First-principles data

HSE06 hybrid DFT predicts that substitutional manganese on the tantalum site in Co2Ta in Fd-3m (12.5% Mn-doped) has a DOS within ~0.4 eV of EF of 0.500 states/eV per atom, an electron spin polarization in an energy window around EF of 7.97 %, a total spin magnetic moment of the cell of 38.32 Bohr magnetons and a largest on-site spin moment of 4.116 Bohr magnetons.
HSE06 hybrid DFT gives the (10-11) Cr6Ti7 surface in R-3m (8.2 Å thin film) (remark: doubtful: it includes the strain energy of another functional's geometry) a surface formation energy of 2.50 J/m^2.
DFT (PBEsol) gives BaBr2HgO2Pb in Cm a formation energy from the elements of -1.53 eV/atom.
HSE06+D3(BJ) gives substitutional arsenic on the sulfur site (site 6 of 7) in S7SeV2W2 in P3m1 (1 in every 21 substituted) a DOS within ~0.4 eV of EF of 0.153 states/eV per atom, an electron spin polarization in an energy window around EF of 31.68 %, a total spin magnetic moment of the cell of 5.151 Bohr magnetons and a largest on-site spin moment of 1.164 Bohr magnetons.
HSE06 hybrid DFT predicts that Ba substituting for La in LaGa2Al2 in I4/mmm (1 in 9) (remark: doubtful: it includes the strain energy of another functional's geometry) has a substitution energy of 0.92 eV.
HSE06 hybrid DFT predicts that a neutral interstitial copper atom in MgMoO4 (magnesium molybdate) in Cmcm (periodic cell with 36 atoms) has a theoretical widest gap in the density of states around EF of 1.652 eV, a theoretical HOMO-LUMO gap of 1.642 eV, a total spin magnetic moment of the cell of 1 Bohr magnetons and a largest on-site spin moment of 0.487 Bohr magnetons. As measured, MgMoO4 (C2/m) has an optical gap of 4.97 eV (the energy at which the edge's Urbach tails converge, from 100 to 500 K, by optical absorption, on a single crystal).
optB88-vdW gives the (110) CrB-type GeY surface in Cmcm (15.8 Å thin film) a DOS within ~0.2 eV of EF of 0.662 states/eV per atom.
DFT (PBEsol) predicts that Zn substituting for In (site 2 of 2) in Sc12ZrIn3 in P4/mmm (1 in 6) has a substitution energy of 0.88 eV.
HSE06 hybrid DFT predicts that BaBiCa2Na3Sb2 in Amm2 has an average electron effective mass of 0.40 m_0.
r2SCAN meta-GGA predicts that substitutional strontium on the cesium site in AuCsH3 in I4/mmm (1 in every 6 substituted) has an a-axis lattice constant of 6.240 angstrom, a unit-cell parameter c of 8.904 angstrom, an average bond length at the dopant site (12 nearest neighbors) of 2.977 angstrom and a relative variation of the volume per atom of -7.280 %.
PET-OMat-S (machine-learned potential) gives a neutral silicon vacancy defect in AsS2Sc4Si in P2/m (32-atom cell, chemical potentials of the pure elements) a formation enthalpy of 1.57 eV.
optB88-vdW gives substitutional gold on the molybdenum site in Mo2C (dimolybdenum carbide) in P-31m (1 in every 18 substituted) a DOS within ~0.4 eV of EF of 0.609 states/eV per atom.
DFT (PBEsol) predicts that Ag2SeO4 (silver selenate) in Fddd (remark: doubtful: it relaxed to a cell whose proportions differ from the given one's by over 8%) has a mean atomic volume of 14.5 Å3/atom. In experiments on Ag2SeO4 (Fddd), the volume is 14.60 Å³/atom (diffraction).
HSE06 hybrid DFT predicts that a neutral Ti-on-Sb antisite (next to 10 Ti) in Ti10PtSb5 in I422 (32-atom cell, from the pure elements) (remark: doubtful: it includes the strain energy of another functional's geometry) has a formation enthalpy of 2.36 eV.
r2SCAN meta-GGA predicts that substitutional iodine on the selenium site in GaIn2SeTe2 in C2 (1 in every 5 substituted) has a DOS within ~0.4 eV of EF of 0.358 states/eV per atom.
DFT (PBEsol) gives substitutional lanthanum on the plutonium site in PuH2 (plutonium dihydride) in Fm-3m (1 in every 8 substituted) (remark: not the ground state; doubtful) a substitution energy of -0.53 eV.